Computed values

crystal & space group & system & experiment & functional & remark & result \\
\hline
CaSc2Zn9 & C2/m & - & - & r2SCAN+D3(BJ) & - & V/N 16.4 Å3/atom \\
BiTeSeCl4 & P-1 & - & - & vdW-DF-cx & doubtful & hole effective mass (harmonic mean over directions) 2.333 m₀ \\
Y2RuNi3Ga4 & P-4m2 & Ru(Y) (q = 0) center, 30-atom cell, from the pure elements & - & mBEEF & doubtful: it includes the strain energy of another functional's geometry & energy of formation 4.21 eV \\
IrCo3Ni & R3m & - & - & DFT (PBEsol) & - & elastic constant C13 129.2 GPa; elastic constant C33 446.7 GPa; elastic constant C44 108.4 GPa; highest spin magnetic moment among all atomic sites 1.751 μB; νH 0.281; aggregate compressional wave velocity VP 5.845 km/s \\
(11-20) Mn3Co3Si2 surface & R3m & 5.9 Å film & - & DFT-LDA & - & magnetization M 1.59 μB per atom \\
VW2Si6 & I4/mmm & - & - & DFT (r2SCAN) & - & E_form -0.35 eV atom⁻¹ \\
PdRh2Se4 & Fd-3m & Ru(Rh) center, 25% Ru & - & MS-PBEl & - & DOS within ~0.4 eV of EF 0.576 states/eV per atom \\
(110) MgZnTe2 surface & I-42d & 6.7 Å film & - & r2SCAN+rVV10 & - & surface energy σ 0.46 J/m2 \\
Sc2CuGa2 & P4/mbm & - & - & r2SCAN+SOC & - & DOS within ~0.4 eV of EF 0.591 states/eV per atom \\
LiInMn4Rh6 & I4/mmm & - & - & v2-sregTM & - & magnetization M 1.32 μB per atom \\
(101) LaIn6 surface & P4/nbm & 7.8 Å film & - & DFT (r2SCAN) & - & calculated energy band gap 0.00 eV \\
ScZr2Rh4Zn & R-3m & - & - & vdW-DF-cx & - & calculated energy band gap 0.00 eV \\
Cs2SeF2Cl4 & I4/mmm & O(Cl) center, 1 in 16 & - & vdW-DF-cx & - & total spin moment ms of the cell 1 μB; highest spin magnetic moment among all atomic sites 0.309 μB \\
Be2Ge2PSbAs2 & C2 & - & - & hybrid DFT (HSE06) & - & me* 0.31 m₀ \\
InP & P4_2/mnm & - & InP (F-43m): volume 25.27 Å³/atom (diffraction) & r2SCAN+D3(BJ) & - & V/N 26.8 Å3/atom \\
PbBi2Po4 & R-3m & 2D form, 1 layer & - & rVV10 & - & hole effective mass (harmonic mean over directions) 0.328 m₀ \\
MgNb2Ir2 & P4/mbm & Hf(Nb) center, 1 in 12 & - & hybrid DFT (HSE06) & - & DOS within ~0.4 eV of EF 0.403 states/eV per atom \\
SnGeSeTe & P3m1 & P(Se) center (site 2 of 3), 1 in 9 & - & DFT (r2SCAN) & - & calculated largest energy gap near the Fermi level 0.460 eV; calculated E_gap (HOMO-LUMO) 0.000 eV \\
Ir4SbAs3Te4 & P1 & - & - & DFT (r2SCAN) & - & me* 0.83 m₀ \\
Zr3PtN & Cmcm & - & - & PET-OMAD-S (machine-learned potential) & - & bulk modulus B0 162 GPa \\
(010) In3BAs2Sb2 surface & Cm & 4.2 Å film & - & HISS+SOC & - & electron affinity χ 3.62 eV \\
2H-TaSe2 & P63/mmc & Pt substituting for Ta, 1 in 8 & - & HSE06+D3(BJ) & doubtful: the cells may differ in a second way, such as a distortion that only some of them made, so their differences needn't come from the stated change & DOS within ~0.4 eV of EF 0.297 states/eV per atom \\
Rb3Mn2Br7 & I4/mmm & - & - & r2SCAN+rVV10 & not the ground state & highest spin magnetic moment among all atomic sites 4.604 μB \\
UNi2P2 & I4/mmm & Pd(Ni) center, 1 in 10 & - & DFT (r2SCAN) & - & DOS within ~0.4 eV of EF 0.763 states/eV per atom; spin polarization around the Fermi energy 36.47 %; total spin moment ms of the cell 12.38 μB; highest spin magnetic moment among all atomic sites 2.148 μB \\